Calculated properties

LDA run on trigonal Ge2Ga2Te5 in P-3m1, (0001) in-plane biaxial strain of +1% (remark: doubtful) finished: near-Fermi-level density of states (DOS, window half-width ≈ 0.2 eV) = 0.355 states/eV per atom
SevenNet-0 (machine-learned potential) run on tetragonal RuCoPtIr in P4mm finished: frequency of the lowest Γ-point optical mode (negative values denote imaginary frequencies) = 38.86 1/cm
LDA run on monoclinic Ta2O5 in Cm, [001], [010] shear strain component = +2.25% finished: average distance from each atom to its closest neighbor = 1.931 angstrom, smallest first-neighbour distance of tantalum = 1.856 angstrom, distance from tantalum to the furthest atom in its first coordination sphere = 2.277 angstrom
PBE run on orthorhombic WMoO6 in Cmm2, under uniaxial strain of -1% in the [100] direction (remark: doubtful) finished: hole effective mass (harmonic mean over directions) = 1.672 m_0
HSE06@PBE run on CdSnO3 in R32, +3% biaxial strain in the (11-20) plane finished: theoretical energy band gap = 1.58 eV; vs measured: unstrained CdSnO3 (Pnma): optical gap = 3.0 eV (at an unstated temperature)
PBEsol run on orthorhombic In2GaS3 in Immm finished: near-Fermi-level density of states (DOS, window half-width ≈ 0.2 eV) = 0.309 states/eV per atom
PBE run on orthorhombic Mo2SiGe3 in Amm2 finished: density = 8.128 g cm⁻³, average distance from each atom to its closest neighbor = 2.662 angstrom, lattice parameter a = 4.675 angstrom, lattice constant b = 4.677 angstrom, c = 8.182 angstrom, average nearest-neighbor distance at the 10-coordinate Mo site = 2.704 angstrom
revPBE run on tetragonal GeSi5N8 in I-4 finished: theoretical energy band gap = 3.83 eV
LDA run on orthorhombic ZrSi in Cmcm finished: near-Fermi-level density of states (DOS, window half-width ≈ 0.4 eV) = 0.455 states/eV per atom
PBEsol run on tetragonal BiCuSeO in P4/nmm, (110) in-plane biaxial strain of -3% (remark: doubtful: the gap is so narrow that the bands may be inverted) finished: hole effective mass (harmonic mean over directions) = 0.424 m_0; vs measured: unstrained BiCuSeO (P4/nmm): hole mass = 0.6 m_e (powder)
revPBE run on cubic BaTiO3, at p = 4 GPa finished: mean atomic volume = 13.0 Å^3/atom; vs measured: BaTiO3 (Pm-3m) at ambient pressure: volume = 12.86 Å³/atom (diffraction)
PBE+D3(BJ) run on trigonal Re2SSe3 in P3m1 finished: mean atomic volume = 18.4 Å^3/atom
PBE run on cubic Pb2BiTaO6 in Fm-3m finished: enthalpy of formation = -1.59 eV per atom
PET-OMat-S (machine-learned potential) run on trigonal GaIn2AsSb2 in P3m1 finished: c44 = 19.28 GPa, isotropic Poisson ratio (VRH) = 0.281, Vickers hardness predicted by an empirical model = 3.172 GPa, polycrystalline longitudinal sound velocity = 3.594 km/s, transverse sound velocity v_t of the polycrystalline aggregate = 1.985 km/s, Debye characteristic temperature from elastic data = 207.3 K
PBE run on tetragonal CuGeO2 in P4/nmm finished: near-Fermi-level density of states (DOS, window half-width ≈ 0.2 eV) = 0.309 states/eV per atom
LDA run on LiNa3O2 in R-3m finished: c11 = 58.79 GPa, c12 = 29.08 GPa, c13 = 33.96 GPa, c33 = 62.51 GPa, c44 = 2.48 GPa